First-principles data

crystal & space group & theory & cell volume per atom [Å3/atom] & experimental value \\
\hline
HgF & I4/mmm & DFT (PBE) & 21 & volume = 18.25 Å³/atom (diffraction) \\
PbO & P4/nmm & HSEsol & 20 & volume = 19.65 Å³/atom (30 K, diffraction) \\